First-principles data

Crystal	Space group	Case	Theory	Calculated band gap [eV]	expt.
orthorhombic Al3 La1 Pd2 Rh1 Y2	Amm2, No. 38	-	HSE06	0.00	-
Sr12Si3GeO4	Pm	+3% uniaxial strain along [001]	HSE06	0.98	-
cubic Al2 Rh1	Fm3̄m, No. 225	-	HSEsol	0.00	-
Mg2PtAl	P63/mmc	-	PBEsol	0.00	-
cubic Mn₂O₃ (manganic oxide)	Ia3̄, No. 206	-	PBEsol+DMFT	0.54	Mn2O3 (Ia-3): band gap 1.4 eV (film, optical absorptance)
orthorhombic Al1 As1 P1 Tl1	Pmm2, No. 25	at the lattice parameters of InAlPAs	r2SCAN	0.56	-
Mn3IrRhTe8	Cm	at 4 GPa	PBEsol+DMFT	0.00	-
tetragonal Br1 Cl5 Cs2 Ni1	I4mm, No. 107	-	sX-LDA	1.37	-
triclinic As7 Bi1 O12	P1, No. 1	-	HSE06+D3(BJ)	3.62	-
monoclinic C1 N5 Nb1 Ti1 W4	Pm, No. 6	-	HSEsol	0.00	-
MnFeZn4	Immm	+3.38% shear strain between [100] and [001]	r2SCAN	0.00	-
orthorhombic H6 Na1 O6 P1	P2₁2₁2₁, No. 19	pressurized to 7.5 GPa	HSE06	7.98	-